First-principles data

Calculations on cadmium copper oxide (CdCuO$_{2}$) in P4/mmm, tetragonal with CHGNet 0.3.0 (machine-learned potential) yield a bulk modulus of 137 GPa.

Calculations on K$_{3}$SbS$_{4}$ in I$\bar{4}$3m, cubic with B3LYP yield a calculated band gap of 3.65 eV.

Calculations on hafnium nickel silicide (HfNiSi$_{2}$) in Pmma, orthorhombic with PET-OMat-S (machine-learned potential) yield a formation energy of -0.49 eV per atom.

Calculations on PtNi7Si8 in Cm (at 5 GPa) with rev-vdW-DF2 yield a volume of 12.2 Å³ per atom.

With r2SCAN+SOC, we obtain for NbZn$_{2}$ intermetallic in Fd$\bar{3}$m, cubic (remark: without LO-TO splitting) a highest zone-center phonon frequency of 329 cm⁻¹.

Calculations on W$_{3}$Ru$_{2}$Al$_{3}$ intermetallic in Pmm2, orthorhombic with revTPSS yield a volume of 14.4 Å³ per atom.

Calculations on Sb$_{2}$Sr$_{2}$CaFe$_{2}$O$_{8}$ in I4/mmm, tetragonal with optB88-vdW (remark: doubtful: the average over energy may be far from the value at the Fermi level itself, and can even change the other way) yield a density of states within about 0.4 eV of the Fermi level of 0.300 states/eV per atom and a spin polarisation near the Fermi level of -49.79 %.

With r2SCAN+rVV10, we obtain for Pb$_{7}$S$_{5}$Te$_{2}$ in C2/m, monoclinic (remark: doubtful) a mean electron effective mass of 0.17 electron masses.

Calculations on Al$_{2}$Ga$_{2}$P$_{3}$As in Pm, monoclinic (P = 1 GPa) with GLLB-SC yield a mean electron effective mass of 0.31 electron masses.

Calculations on YAl$_{4}$BN$_{6}$ in P3m1, trigonal with DFT (PBEsol) yield a volume of 10.8 Å³ per atom.

With DFT-LDA, we obtain for an atomically thin sheet of HfSSe a mean distance to the nearest neighbour of 2.550 Å, a height between the outermost atoms of 3.185 Å, a lattice constant a of 3.638 Å, a lattice constant b of 6.282 Å and a mean distance from the Hf site to its 6 nearest neighbours of 2.579 Å.

Calculations on WMo$_{3}$S$_{4}$Te$_{4}$ in Pm, monoclinic (biaxial ε$_{∥}$ = -1.5%, (001) plane) with MS2 (remark: doubtful) yield a mean electron effective mass of 0.57 electron masses.

Calculations on ScGa2N3 in Imm2 with DFT (PBEsol) yield a lowest optical phonon at the zone centre (negative if imaginary) of 162.0 cm⁻¹, a mean electronic relative permittivity of 6.417 and a long-wavelength refractive index (mean over directions) of 2.533.

Calculations on La4Y2O9 in C2/m (-2.25% biaxial strain in the (001) plane) with r2SCAN meta-GGA yield a volume of 14.9 Å³ per atom.

Calculations on potassium indium hafnium oxide (KInHf$_{2}$O$_{6}$) in P4/mmm, tetragonal with SevenNet-0 (machine-learned potential) yield a volume of 13.9 Å³ per atom.

With PBE+D3(BJ), we obtain for SnReS$_{2}$Se$_{2}$ in P3m1, trigonal a formation energy of -0.15 eV per atom.

Calculations on VHf2NbC4 in Pmmm (-1% biaxial strain in the (001) plane) with DFT (PBEsol) yield a density of states within about 0.2 eV of the Fermi level of 0.377 states/eV per atom, an energy relative to the unstrained cell of 4.575 meV/atom and a mean in-plane stress, positive in tension of -6.263 GPa.

Calculations on AgInO in P4/mmm (at 2.5 GPa) with PET-OMAD-S (machine-learned potential) (remark: doubtful: it relaxed to a cell whose proportions differ from the given one's by over 8%; without LO-TO splitting) yield a highest zone-center phonon frequency of 296 cm⁻¹.

With r2SCAN meta-GGA, we obtain for Ti6ZnSb in P-6m2 (at 7.5 GPa) a calculated band gap of 0.00 eV.

With DFT (PBEsol), we obtain for a sheet of PbTiBr6 (+3.2% uniaxial strain along a shortest lattice vector) an ionization potential of 6.67 eV.

Calculations on hafnium zirconium oxide (HfZrO$_{4}$) in I4$_{1}$/a, tetragonal (biaxial ε$_{∥}$ = +3%, (001) plane) with DFT (PBE) yield an energy relative to the unstrained cell of 31.91 meV/atom and a mean in-plane stress, positive in tension of 14.33 GPa.

With PBEsol+D3(BJ), we obtain for aluminum nitride (AlN) a volume of 10.3 Å³ per atom. In experiments on AlN (P63mc), the volume is 10.43 Å³/atom (diffraction).

With SCAN, we obtain for KBa$_{6}$Sc intermetallic in P$\bar{6}$m2, hexagonal a density of states within about 0.2 eV of the Fermi level of 1.843 states/eV per atom.

With DFT-LDA, we obtain for aluminum gallium oxide (AlGaO$_{3}$) in R3c, rhombohedral (biaxial ε$_{∥}$ = +1.2%, (0001) plane) (remark: without LO-TO splitting) a highest zone-center phonon frequency of 705 cm⁻¹.